Simulation summary

Y2CoPtB (space group P4/mmm) (-1.5% biaxial strain in the (110) plane) was studied in MACE-MPA-0 (machine-learned potential), where its energy relative to the unstrained cell equals 5.441 meV/atom and its mean in-plane stress, positive in tension equals -3.165 GPa.
Ag<sub>5</sub>Pt (space group Pmmm) was studied in BEEF-vdW, where its density of states within about 0.4 eV of the Fermi level equals 0.322 states/eV per atom.
Within r²SCAN, Ag<sub>2</sub>FePd<sub>3</sub> (space group P4/mmm) is found to have a lattice constant a of 2.902 Å, a lattice constant c of 10.96 Å, a density of 10.62 g/cm³, a mean distance to the nearest neighbour of 2.697 Å and a mean distance from Fe to its 12 nearest neighbours of 2.694 Å.
Cu<sub>2</sub>Ge<sub>4</sub>VZr (space group P4mm) was studied in PET-OMAD-S (machine-learned potential) (remark: without LO-TO splitting), where its top optical phonon equals 259 cm⁻¹.
Within HSE, MgScZr<sub>2</sub> (space group I-4m2) is found to have a density of states within about 0.2 eV of the Fermi level of 1.072 states/eV per atom and a mean Fermi velocity of 2.901 10⁵ m/s.
FeIr<sub>2</sub>Rh (space group I-4m2) was studied in LAK, where its net moment equals 0.95 μB per atom.
ZrTiTe4 (space group P2/m) (-2% uniaxial strain along [001]) was studied in HSE06+D3(BJ) (remark: without LO-TO splitting), where its top optical phonon equals 286 cm⁻¹.
In experiments on PVZr (Pnma), the volume is 15.39 Å³/atom (diffraction). Within AM05, PVZr (space group P-62m) is found to have a volume of 14.9 Å³ per atom.
Within r2SCAN+D3(BJ), MgCu2SiS2TeSe (space group P1) is found to have a mean electronic relative permittivity of 7.137 and a long-wavelength refractive index (mean over directions) of 2.671.
Within r²SCAN, CsSe<sub>4</sub>TlY<sub>2</sub> (space group P-6m2) (+1% uniaxial strain along [0001], other dimensions held) is found to have a mean distance to the nearest neighbour of 3.040 Å, a shortest distance from Tl to its first shell of neighbours of 3.359 Å and a longest distance from Tl to its first shell of neighbours of 3.359 Å.
Within MS-B86bl, AlTlBi2 (space group I-42d) is found to have a density of states within about 0.2 eV of the Fermi level of 0.098 states/eV per atom.
Within PET-MAD-S 1.6+D3(BJ) (machine-learned potential), wurtzite magnesium telluride (at 2 GPa) is found to have a mean lattice thermal conductivity at 300 K of 8.732 W/(m K), a lattice thermal conductivity across the c axis at 300 K of 8.119 W/(m K), a lattice thermal conductivity along the c axis at 300 K of 9.957 W/(m K) and a mean lattice thermal conductivity at 300 K with a single isotope of each element of 9.038 W/(m K).